Calculated properties

In4GaAlN6 in R3, neutral Cu interstitial, 24-atom cell, from the pure elements; SevenNet-l3i5 (machine-learned potential); formation energy E<sub>f</sub> 2.66 eV
(100) AlAg<sub>2</sub>Au<sub>5</sub> surface in Pbam, slab thickness = 11.2 Å; MGGAC; computed E<sub>gap</sub> 0.00 eV
(100) InPd<sub>2</sub>Ce<sub>2</sub> surface in P4/mbm, slab thickness = 7.7 Å; GGA-PBEsol; average distance from each atom to its closest neighbor 2.925 Å; z<sub>max</sub> − z<sub>min</sub> of the slab's atomic positions 6.336 Å; minimum atomic pair distance r<sub>min</sub> 2.851 Å
(11-20) AlAgCo<sub>2</sub> surface in P-6m2, slab thickness = 4.0 Å; GGA-PBEsol; vacuum work function 4.17 eV
GaFe<sub>8</sub>Sc<sub>3</sub> in R3m; OFR2; DOS near E<sub>F</sub> (about ±0.4 eV) 0.749 states/eV per atom; DOS spin polarization near E<sub>F</sub> -10.01 %; max. atomic spin moment m<sub>s</sub> 1.851 μ_B
Sc<sub>4</sub>PS<sub>4</sub> in I4/m, neutral P vacancy, relative to the pure elements, supercell of 36 atoms; r2SCAN meta-GGA; formation energy E<sub>f</sub> 3.13 eV
Zn<sub>4</sub>HgMgTe<sub>6</sub> in Cm; r2SCAN meta-GGA; lattice parameter along the a axis 16.41 Å; b-axis lattice constant 4.398 Å; cell length c 10.53 Å; lattice angle β of the conventional cell 105.7 degrees
CoCuBaF<sub>6</sub> in C2; GGA-PBEsol (remark: doubtful); computed maximum gap around the Fermi energy 1.082 eV
Ga4TeSeS2 in Cm; r2SCAN+D3(BJ); Ga–neighbour distance averaged over the 4 closest atoms 2.444 Å
Al<sub>2</sub>Fe<sub>3</sub>Si<sub>3</sub> in P-1; HSE06 hybrid DFT; computed maximum gap around the Fermi energy 0.964 eV; computed energy gap between occupied and unoccupied states 0.964 eV; vs experiment: band gap = 0.18 eV (polycrystal, Arrhenius plot of resistivity)
Cs2HgSnTe4 in I-42m, In substituting for Hg, 1 in 4; r2SCAN meta-GGA; lattice parameter along the a axis 9.233 Å; cell length c 7.589 Å; ⟨d⟩ from the doped site to its 4 NNs 2.854 Å; relative change in volume per atom -0.587 %
Pt<sub>3</sub>SnZrSe<sub>10</sub> in P3m1, neutral Se vacancy (site 5 of 10), relative to the pure elements, supercell of 45 atoms; r2SCAN+D3(BJ); formation energy E<sub>f</sub> 1.57 eV
Pb<sub>7</sub>STe<sub>6</sub> in C2/m, substitutional Sn on the Pb site (site 4 of 4), substituted fraction x = 1/21; GGA-PBEsol; substitutional energy 0.17 eV
Ga<sub>7</sub>Zn<sub>2</sub>Ca<sub>2</sub>Sr in R-3m; r2SCAN meta-GGA; formation energy per atom -0.40 eV per atom
UNi2As2 in P4/nmm; GGA-PBEsol; volume per atom 15.4 Å³ per atom
CdCu<sub>2</sub>O<sub>4</sub> in I4<sub>1</sub>/a, substitutional Al on the Cd site, substituted fraction x = 1/4; GGA-PBEsol; computed maximum gap around the Fermi energy 0.344 eV; computed energy gap between occupied and unoccupied states 0.000 eV
Ta2WMoSe8 in P1, Sb substituting for Se (site 7 of 8), 1 in 16; r2SCAN+rVV10 (remark: doubtful: the cells may differ in a second way, such as a distortion that only some of them made, so their differences needn't come from the stated change); DOS near E<sub>F</sub> (about ±0.4 eV) 0.447 states/eV per atom
HgCd<sub>7</sub>S<sub>7</sub>Se in R3m, neutral Se-on-S antisite defect (site 6 of 7), relative to the pure elements, supercell of 48 atoms; HSE06 hybrid DFT (remark: doubtful: it includes the strain energy of another functional's geometry); formation energy E<sub>f</sub> 0.07 eV
Rb2LiRhBr6 in P-3m1, (11-20) surface, 7.3 Å film; HISS; computed lowest direct bandgap 3.887 eV
AgAlO2 in I-42d, (110) surface, 10.5 Å film; DFT-LDA; electron affinity χ 5.21 eV
SrZnF5 in C2/c; r2SCAN meta-GGA; lattice parameter along the a axis 9.312 Å; b-axis lattice constant 6.580 Å; cell length c 7.996 Å
Zn<sub>2</sub>LaBaSi<sub>2</sub> in P-3m1; MACE-MPA-0 (machine-learned potential); c<sub>44</sub> 30.11 GPa; Poisson's ratio ν<sub>H</sub> in the Hill approximation 0.210; polycrystalline longitudinal sound velocity 4.297 km s⁻¹; polycrystalline transverse sound velocity 2.603 km s⁻¹; elastic Debye temperature θ<sub>D</sub> 293.3 K
Pd<sub>9</sub>Y<sub>2</sub>Te in P4/mmm, substitutional Fe on the Pd site (site 2 of 4), substituted fraction x = 1/36; PET-OMat-S (machine-learned potential); substitutional energy 1.59 eV
(100) Ga<sub>3</sub>PtSr surface in Cmcm, slab thickness = 6.3 Å; rev-vdW-DF2 (remark: doubtful: it includes the strain energy of another functional's geometry); surface energy γ 1.17 J m⁻²
Sn<sub>2</sub>CdMg<sub>3</sub>O<sub>8</sub> in Imm2, substitutional N on the O site (next to 1 Cd, 2 Mg and 1 Sn), substituted fraction x = 1/16; PBEsol+D3; computed energy gap between occupied and unoccupied states 0.000 eV
CuPtSb in Cmce, (001) surface, 9.7 Å film; HSE06 hybrid DFT; DOS near E<sub>F</sub> (about ±0.2 eV) 0.366 states/eV per atom
VSc<sub>2</sub>MgO<sub>6</sub> in P1, neutral interstitial vanadium, supercell of 30 atoms; optPBE-vdW; total magnetization of the cell 6 μ_B; max. atomic spin moment m<sub>s</sub> 1.683 μ_B
SrLiBO<sub>3</sub> in P2<sub>1</sub>/c; SevenNet-0 (machine-learned potential); formation energy per atom -2.69 eV per atom
CuMn<sub>2</sub>Ge in P4/mmm, neutral Mn-on-Ge antisite defect, supercell of 32 atoms; GGA-PBEsol (remark: doubtful); DOS near E<sub>F</sub> (about ±0.4 eV) 0.702 states/eV per atom; DOS spin polarization near E<sub>F</sub> -12.64 %; total magnetization of the cell 36.6 μ_B; max. atomic spin moment m<sub>s</sub> 2.800 μ_B
antiferrodistortive TiSrO<sub>3</sub>, substitutional Au on the Ti site, substituted fraction x = 1/8; DFT-LDA (remark: doubtful); total magnetization of the cell 0.112 μ_B; max. atomic spin moment m<sub>s</sub> 0.045 μ_B
rhombohedral BiBaO<sub>3</sub> in R-3, substitutional Se on the O site, substituted fraction x = 1/18; HSE06 hybrid DFT; computed maximum gap around the Fermi energy 1.067 eV; computed energy gap between occupied and unoccupied states 1.067 eV
RhMg<sub>2</sub> in I4/mmm, neutral Mg vacancy, supercell of 27 atoms; HSE06 hybrid DFT; DOS near E<sub>F</sub> (about ±0.4 eV) 0.273 states/eV per atom